TiAl3-type TaNi3 / HISS / cell volume per atom: 11.8 Å³/atom [expt.: volume = 12.26 Å³/atom (diffraction)]
tetragonal YTiIr2 in No. 123 / SCAN+rVV10 / cell volume per atom: 16.8 Å³/atom